Computed values

Task: estimate the r²SCAN+D3(BJ) result for C31H16Br2N9 in P-1 (at 1.5 GPa).
Answer: a-axis length 7.667 Å, length of lattice vector b 12.36 Å, lattice constant c 14.01 Å, density 1.784 g/cm³, mean NN distance 1.189 Å and minimum distance from H to its nearest neighbors 1.074 Å
In experiments on C31H16Br2N9 (P-1), a = 8.036, b = 13.04, c = 14.207 Å (single crystal, 293 K, single-crystal X-ray diffraction, on the paper's own axes).

Q: What does HSE06 give for CdS in R3m (at 1.5 GPa)?
A: The a-axis length is 4.134 Å, the lattice constant c is 30.28 Å, the density is 4.819 g/cm³, the mean NN distance is 2.528 Å, the minimum distance from S to its nearest neighbors is 2.527 Å and the longest center-to-vertex distance in the S coordination polyhedron is 2.532 Å.
Experiment gives CdS (wurtzite, P63mc) at ambient pressure a density of 4.84 g/cm³.

Task: estimate the r²SCAN+rVV10 result for Co3NiSe4S4 in C2/m.
Answer: a-axis length 9.874 Å, length of lattice vector b 6.752 Å, lattice constant c 7.623 Å, density 5.722 g/cm³, mean NN distance 2.268 Å and conventional unit cell angle β 129.1 deg

Q: What does HSE06 give for chalcopyrite AgAlS2?
A: The a-axis length is 5.738 Å, the lattice constant c is 10.38 Å, the density is 3.867 g/cm³, the mean NN distance is 2.338 Å, the minimum distance from S to its nearest neighbors is 2.259 Å and the longest center-to-vertex distance in the S coordination polyhedron is 2.577 Å.
Measurements on it find a = 5.707, c = 10.28 Å (chalcopyrite, 298 K) and a density of 3.94 g/cm³ (chalcopyrite).

Task: estimate the r²SCAN result for hcp Ru (+0.75% uniaxial strain along [11-20]).
Answer: a-axis length 2.710 Å, lattice constant c 4.258 Å, density 12.34 g/cm³, mean NN distance 2.641 Å, minimum distance from Ru to its nearest neighbors 2.641 Å and longest center-to-vertex distance in the Ru coordination polyhedron 2.729 Å
In experiments on unstrained Ru (hcp, P63/mmc), a = 2.706, c = 4.282 Å and the density is 12.2 g/cm³ (293 K).

Q: What does HSE06+D3 give for C9H9NO2 in P-1?
A: The a-axis length is 7.354 Å, the length of lattice vector b is 8.064 Å, the lattice constant c is 8.227 Å, the density is 1.438 g/cm³, the mean NN distance is 1.132 Å and the minimum distance from N to its nearest neighbors is 1.011 Å.

Q: What does r²SCAN+D3(BJ) give for NbOBrI2 in C2/m (-1% biaxial strain in the (010) plane)?
A: The a-axis length is 13.99 Å, the length of lattice vector b is 3.851 Å, the lattice constant c is 12.09 Å, the density is 5.098 g/cm³, the mean NN distance is 2.373 Å and the minimum distance from Nb to its nearest neighbors is 1.930 Å.

Q: What does PBEsol give for Fe2Co3Pd4 in C2/m?
A: The a-axis length is 8.222 Å, the length of lattice vector b is 3.738 Å, the lattice constant c is 7.790 Å, the density is 10.39 g/cm³, the mean NN distance is 2.540 Å and the conventional unit cell angle β is 107.5 deg.

Task: estimate the HSE06 result for AgSbSe in Pnma.
Answer: a-axis length 12.94 Å, length of lattice vector b 4.326 Å, lattice constant c 6.375 Å, density 5.744 g/cm³, mean NN distance 2.586 Å and minimum distance from Sb to its nearest neighbors 2.551 Å

Q: What does r²SCAN+D3(BJ) give for C16H22O8 in P-1 (at 3 GPa)?
A: The a-axis length is 6.222 Å, the length of lattice vector b is 7.245 Å, the lattice constant c is 8.752 Å, the density is 1.579 g/cm³, the mean NN distance is 1.140 Å and the minimum distance from O to its nearest neighbors is 1.210 Å.
Experimentally, C16H22O8 (P-1) has a = 7.752, b = 9.354, c = 6.814 Å (293 K, X-ray diffraction, on the paper's own axes).

Task: estimate the PBEsol result for PuB6 in P4/mmm.
Answer: a-axis length 4.075 Å, lattice constant c 4.077 Å, density 7.577 g/cm³ and mean NN distance 1.813 Å
Experiment gives PuB6 (Pm-3m) a density of 7.31 g/cm³ (X-ray).

Task: estimate the HSE06 result for SrCaAg2O4 in P-1.
Answer: a-axis length 3.508 Å, length of lattice vector b 5.814 Å, lattice constant c 5.948 Å, density 5.829 g/cm³ and mean NN distance 2.147 Å

Q: What does r²SCAN give for InAlB2N4 in I-42m?
A: The a-axis length is 4.083 Å, the lattice constant c is 8.667 Å, the density is 5.043 g/cm³ and the mean NN distance is 1.746 Å.

Q: What does r²SCAN give for HfNi2Si2 in I4/mmm (+1% uniaxial strain along [110])?
A: The a-axis length is 3.739 Å, the lattice constant c is 9.561 Å, the density is 8.749 g/cm³, the mean NN distance is 2.369 Å, the minimum distance from Si to its nearest neighbors is 2.245 Å and the longest center-to-vertex distance in the Si coordination polyhedron is 2.295 Å.

Q: What does HSE06 give for Rb4HfS4 in I-42m (at 1 GPa)?
A: The a-axis length is 7.712 Å, the lattice constant c is 12.22 Å, the density is 2.965 g/cm³, the mean NN distance is 2.736 Å, the minimum distance from Rb to its nearest neighbors is 3.149 Å and the longest center-to-vertex distance in the Rb coordination polyhedron is 3.191 Å.

Q: What does r²SCAN+D3(BJ) give for C2H7N3O2 in P-1?
A: The a-axis length is 4.254 Å, the length of lattice vector b is 6.268 Å, the lattice constant c is 8.423 Å, the density is 1.630 g/cm³ and the mean NN distance is 1.126 Å.
In experiments on C2H7N3O2 (P-1), a = 4.345, b = 6.295, c = 8.543 Å (single crystal, 293 K, single-crystal X-ray diffraction, on the paper's own axes).

Q: What does HSE06 give for Pb2SnO4 in I4/mmm (at 3 GPa)?
A: The a-axis length is 4.042 Å, the lattice constant c is 12.68 Å, the density is 9.569 g/cm³, the mean NN distance is 2.133 Å and the mean first-shell distance at the Pb site is 2.370 Å.

Task: estimate the r²SCAN+D3(BJ) result for C10H2I2O2S2 in P21/c (at 3 GPa).
Answer: a-axis length 3.785 Å, length of lattice vector b 6.569 Å, lattice constant c 20.32 Å, density 3.138 g/cm³, mean NN distance 1.391 Å and minimum distance from O to its nearest neighbors 1.227 Å
Experimentally, C10H2I2O2S2 (P21/c) has a = 4.168, b = 6.676 Å (single crystal, 93.1 K, single-crystal X-ray diffraction, on the paper's own axes).

Task: estimate the r²SCAN+D3(BJ) result for LuSe5 in Cmcm (+1.5% biaxial strain in the (010) plane).
Answer: a-axis length 3.917 Å, length of lattice vector b 14.72 Å, lattice constant c 11.35 Å, density 5.783 g/cm³, mean NN distance 2.620 Å and minimum distance from Se to its nearest neighbors 2.405 Å

Q: What does PBEsol give for Cs2MnF5 in P4/mmm (+1.5% biaxial strain in the (001) plane) (remark: not the ground state)?
A: The a-axis length is 6.378 Å, the lattice constant c is 4.244 Å, the density is 3.999 g/cm³, the mean NN distance is 2.211 Å, the minimum distance from Mn to its nearest neighbors is 1.865 Å and the longest center-to-vertex distance in the Mn coordination polyhedron is 1.865 Å.
As measured, unstrained Cs2MnF5 (P4/mmm) has a = 6.42, c = 4.229 Å (298 K, X-ray diffraction).

Task: estimate the PBEsol result for Sr2Cu2CoO2Se2 in I4/mmm.
Answer: a-axis length 3.884 Å, lattice constant c 19.18 Å, density 6.327 g/cm³ and mean NN distance 2.322 Å
As measured, it has a = 4.049, c = 18.357 Å (powder X-ray diffraction).

Task: estimate the r²SCAN+D3(BJ) result for AgS2TaO7 in Cmcm (-1.6% biaxial strain in the (100) plane).
Answer: a-axis length 11.01 Å, length of lattice vector b 7.573 Å, lattice constant c 7.052 Å, density 5.251 g/cm³, mean NN distance 1.684 Å and minimum distance from O to its nearest neighbors 1.489 Å

Q: What does PBEsol give for PtNi4 in I4/mmm (no spin)?
A: The a-axis length is 2.620 Å, the lattice constant c is 16.53 Å, the density is 12.58 g/cm³ and the mean NN distance is 2.446 Å.

Q: What does PBEsol give for KCrS2O8 in P-3?
A: The a-axis length is 4.765 Å, the lattice constant c is 8.053 Å, the density is 2.970 g/cm³ and the mean NN distance is 1.637 Å.
Experiment gives it a = 4.756, c = 8.048 Å (298 K, neutron powder diffraction).